We ran MACE-MPA-0 (machine-learned potential) on PdRh$_{2}$Ti$_{3}$ (space group P4/mmm, No. 123) and found that its mean atomic volume is 15.2 Å3/atom.

We ran DFT-r2SCAN on BaPt$_{4}$Si$_{4}$ (space group I4/m, No. 87) and found that its mean atomic volume is 18.5 Å3/atom.

We ran MACE-MPA-0 (machine-learned potential) on Cd$_{2}$S$_{4}$SeZn$_{3}$ (space group I$\bar{4}$m2, No. 119) and found that its mean atomic volume is 23.2 Å3/atom.

When Br$_{2}$PtSe$_{2}$ (space group C2/m, No. 12) is calculated with rVV10, the mean atomic volume is 25.6 Å3/atom.

When Cs2I6Po (Fm-3m) is measured, the volume is 45.52 Å³/atom (diffraction). When Cs$_{2}$I$_{6}$Po (space group Fm$\bar{3}$m, No. 225) is calculated with DFT-r2SCAN, the mean atomic volume is 48.0 Å3/atom.

When ordered Sn$_{0.25}$Ge$_{0.75}$ (space group I$\bar{4}$2d, No. 122) is calculated with DFT-PBEsol, the mean atomic volume is 25.6 Å3/atom.

We ran DFT-PBEsol on CaNi3Sb2 (space group C2/m) and found that its mean atomic volume is 18.3 Å3/atom.

When Tl₂MgSiTe₄ (space group I4̄2m, no. 121) is calculated with PET-OMat-S (machine-learned potential), the mean atomic volume is 33.0 Å3/atom.

When ordered Pt$_{3}$Si$_{0.75}$Ge$_{0.25}$ (space group P$\bar{4}$2m, No. 111) is calculated with HSE12s, the mean atomic volume is 14.6 Å3/atom.

When AgAu$_{3}$Sn$_{3}$ (space group R$\bar{3}$, No. 148) is calculated with PET-MAD-S 1.6 (machine-learned potential), the mean atomic volume is 23.7 Å3/atom.

We ran N12 on Cd2Zn3Te2Se3 (space group Cm) and found that its mean atomic volume is 27.1 Å3/atom.

We ran DFT-HSE06 on O$_{2}$Zn (space group Pa$\bar{3}$, No. 205) and found that its mean atomic volume is 9.8 Å3/atom.

When Al$_{2}$O$_{6}$SrTi (space group C2/c, No. 15) is calculated with DFT-PBEsol, the mean atomic volume is 13.2 Å3/atom.

We ran r²SCAN+rVV10 on Ag$_{2}$SrTe$_{2}$ (space group P$\bar{3}$m1, No. 164) and found that its mean atomic volume is 28.8 Å3/atom.

When As$_{2}$FeHf$_{5}$Zr (space group Amm2, No. 38) is calculated with DFT-PBEsol, the mean atomic volume is 18.3 Å3/atom.

We ran DFT-r2SCAN on Ag$_{4}$CuLiMg$_{2}$Sc$_{8}$ (space group Imm2, No. 44) and found that its mean atomic volume is 20.4 Å3/atom.

We ran PET-OMat-S (machine-learned potential) on AgAu$_{3}$Bi$_{2}$In$_{2}$ (space group Pmmm, No. 47) and found that its mean atomic volume is 23.0 Å3/atom.

When Cd$_{2}$Se$_{2}$Te$_{3}$Zn$_{3}$ (space group Cm, No. 8) is calculated with Stillinger-Weber (force field), the mean atomic volume is 28.0 Å3/atom.

We ran DFT-r2SCAN on Ag$_{2}$Au$_{6}$Sn (space group Immm, No. 71) and found that its mean atomic volume is 18.1 Å3/atom.

When Bi$_{3}$O$_{7}$Si (space group C222$_{1}$, No. 20) is calculated with SevenNet-l3i5 (machine-learned potential), the mean atomic volume is 13.6 Å3/atom.

When ordered CoSn$_{0.5}$Ge$_{0.5}$ (space group P2$_{1}$/c, No. 14) is calculated with DFT-r2SCAN, the mean atomic volume is 14.6 Å3/atom.

We ran DFT-HSE06 on AgAt (space group F$\bar{4}$3m, No. 216) and found that its mean atomic volume is 39.3 Å3/atom.

We ran HSE12s on Li3Ca2Sc3 (space group Amm2) and found that its mean atomic volume is 27.0 Å3/atom.

When Ge$_{2}$Sb$_{2}$SeTe$_{4}$ (space group Cm, No. 8) is calculated with DFT-r2SCAN, the mean atomic volume is 30.7 Å3/atom.